Calculated properties

compound & symmetry & system & theory & remark & result & expt. \\
\hline
InVO4 & I41/a & - & HSE06 & - & theoretical bandgap energy 3.2 eV & - \\
monoclinic Ga₃AlN₃As & Cm, No. 8 & - & SevenNet-0 (machine-learned potential) & - & volume 14 A^3/atom & - \\
CsTaO3 & R-3 & - & PBEsol & - & G_VRH 29.98 GPa; VRH Young's modulus 76.03 GPa; elastic tensor component C11 183.9 GPa; elastic tensor component C12 91.47 GPa; elastic tensor component C13 24.93 GPa & - \\
cubic Ba₃AsBr₃ & Pm3̄m, No. 221 & - & r2SCAN & - & theoretical min. direct gap 1.221 eV & - \\
CsRb2NbSe3Te & Cm & - & HSE06 & - & volume 41 A^3/atom & - \\
monoclinic CoCa₃C₄ & C2/m, No. 12 & under biaxial strain of -1% in the (100) plane & PBEsol & doubtful: the cell may not be fully relaxed; without LO-TO splitting & maximum zone-center phonon frequency (no LO-TO splitting) 1629 1/cm & - \\
orthorhombic Al₂Nb & Cmmm, No. 65 & - & PET-OMat-S (machine-learned potential) & without LO-TO splitting & maximum zone-center phonon frequency (no LO-TO splitting) 353 1/cm & - \\
tetragonal V₂Ta₂GeSi & P4mm, No. 99 & - & SevenNet-0 (machine-learned potential) & doubtful: the cell is unstable against strain in DFT & G_VRH 28.40 GPa; VRH Young's modulus 80.87 GPa; elastic tensor component C11 172.7 GPa; elastic tensor component C12 170.0 GPa; elastic tensor component C13 166.1 GPa; elastic tensor component C33 305.6 GPa & - \\
orthorhombic ZnP₂ & Pna2₁, No. 33 & - & PET-MAD-S 1.6 (machine-learned potential) & without LO-TO splitting & maximum zone-center phonon frequency (no LO-TO splitting) 455 1/cm & - \\
tetragonal ordered Ta₀.₁₂₅Nb₀.₈₇₅ & P4/mmm, No. 123 & - & MACE-MPA-0 (machine-learned potential) & - & minimum optical phonon frequency ω_min at the Γ point (imaginary modes negative) 96.29 1/cm & - \\
Sr2Cu3O5 & Cmmm & - & PBEsol & - & volume 13 A^3/atom & - \\
rhombohedral AuYO₂ & R3̄m, No. 166 & - & PBEsol & - & minimum optical phonon frequency ω_min at the Γ point (imaginary modes negative) 94.84 1/cm; orientationally averaged electronic relative permittivity εr,∞ 5.697; static refractive index n(0) averaged over directions 2.387; birefringence Δn (ne − no) -0.141 & - \\
chalcopyrite ZnSiN₂ & - & under biaxial strain of -1% in the (001) plane & PBEsol & - & volume 10 A^3/atom & - \\
tetragonal Al₃AsSb₂ & I4̄m2, No. 119 & -1.5% [001] uniaxial strain & r²SCAN+rVV10 & - & volume 27 A^3/atom & - \\
BaWS4 & I41/a & - & PET-OMat-S (machine-learned potential) & - & enthalpy of formation -1.0 eV atom⁻¹ & - \\
rhombohedral SnIn₂CaO₆ & R3, No. 146 & under 3 GPa pressure & r2SCAN & - & minimum optical phonon frequency ω_min at the Γ point (imaginary modes negative) 138.0 1/cm & - \\
rhombohedral Al₃PdZr₂ & R3̄m, No. 166 & +3% [11̄00] uniaxial strain & PET-OMat-S (machine-learned potential) & - & minimum optical phonon frequency ω_min at the Γ point (imaginary modes negative) 112.3 1/cm & - \\
orthorhombic ZrTaCN & Pmm2, No. 25 & lattice fixed to that of HfZrCN & r²SCAN-L & - & average DOS within approximately ±0.2 eV of the Fermi level 0.242 states/eV per atom & - \\
ZrTiMoPd & F-43m & - & r2SCAN & - & λe-ph 0.116; electron MFP at room temperature 15.70 nm & - \\
TlGaAl3As5 & Imm2 & - & PBEsol & - & electron band mass 0.05 m_0 & - \\
triclinic GaIn₅As₃PSb₂ & P1, No. 1 & under biaxial strain of +1.2% in the (010) plane & PBEsol & - & minimum optical phonon frequency ω_min at the Γ point (imaginary modes negative) 40.10 1/cm & - \\
rhombohedral BeMg₃Se₂Te₂ & R3m, No. 160 & - & LDA+U & - & electron band mass 0.19 m_0 & - \\
RbK3Na2As2 & P3m1 & -1% uniaxial strain along [11-20] & PET-OMat-S (machine-learned potential) & without LO-TO splitting & maximum zone-center phonon frequency (no LO-TO splitting) 158 1/cm & - \\
ZnTe & - & under 4 GPa pressure & Stillinger-Weber (force field) & - & volume 27 A^3/atom & ZnTe (F-43m) at ambient pressure: volume 28.08 Å³/atom (diffraction) \\